Calculated properties

With HSE06, we obtain for CdAl2SiN4 [I-42m] (under 10 GPa) a theoretical band gap of 4.0 eV.

Calculations on GaAl3As2Bi2 [P3m1] with HSE03 yield a theoretical band gap of 0.0 eV.

With LDA, we obtain for NbNi2 [Cmcm] (+0.8% isotropic strain within the (001) plane) a theoretical band gap of 0.0 eV.

Calculations on Zr3In [Pmmm] with r2SCAN yield a theoretical band gap of 0.0 eV.

With PBEsol, we obtain for Sc3Ir2Cu [P4/mmm] a theoretical band gap of 0.0 eV.

With HSE12s, we obtain for Pd6In3Ti2Ga [Cmmm] a theoretical band gap of 0.0 eV.

Calculations on LaBiO2Se [I4mm] with B3PW91 yield a theoretical band gap of 2.6 eV.

With PBEsol, we obtain for ordered Mg0.875Hg0.125O [Cmmm] a theoretical band gap of 1.0 eV.

Calculations on La2OTe2 [Ibam] with GW (G₀W₀@r2SCAN) yield a theoretical band gap of 0.9 eV.

Calculations on CsYIn2I4Br2 [P1] (-1% uniaxial strain along [001]) with GW (G₀W₀@r2SCAN) yield a theoretical band gap of 3.9 eV.

Calculations on La3Y3Zn3AlTl2 [Imm2] with HISS+SOC yield a theoretical band gap of 0.0 eV.

With HSE06, we obtain for MgSnSeO6 [P312] a theoretical band gap of 3.7 eV.

With DSH, we obtain for K2ThSnS4 [P2/m] a theoretical band gap of 2.4 eV.

With rev-vdW-DF2, we obtain for ScNbSn [P4/nmm] (in the ScNbGe lattice) a theoretical band gap of 0.0 eV.

Calculations on ordered Ge0.5Si0.5O2 [I41md] (-2% uniaxial strain parallel to [110]) with GW (G₀W₀@r2SCAN) yield a theoretical band gap of 6.2 eV.

Calculations on TlCdAsCl6 [P312] with GW (G₀W₀@PBEsol) yield a theoretical band gap of 4.4 eV.

Calculations on LaSc2Ga3 [P4/mmm] with HISS yield a theoretical band gap of 0.0 eV.

Experiment gives Au2Al (phase not stated) a band gap of 0 eV (metallic, no gap). With N12, we obtain for Au2Al [C2/m] a theoretical band gap of 0.0 eV.

Experimentally, Cu2InGaTe4 (alloy, I-42d) has a band gap of 1.27 eV (film, optical absorption). With PBEsol, we obtain for Cu2InGaTe4 [I-4] a theoretical band gap of 0.2 eV.

Calculations on MgCd2Hg2Se5 [Imm2] (in the MgCd2Hg2S5 lattice) with r2SCAN yield a theoretical band gap of 0.8 eV.

With PBEsol+DMFT, we obtain for La4Ni2Zn2BC [I4/mmm] a theoretical band gap of 0.0 eV.

Calculations on Mg2HgZn2Te5 [R3m] with r2SCAN yield a theoretical band gap of 1.1 eV.

With HSE03+SOC, we obtain for Ta4C [I41/amd] a theoretical band gap of 0.0 eV.

Calculations on RhCo3Al4 [P4/mmm] with r2SCAN yield a theoretical band gap of 0.0 eV.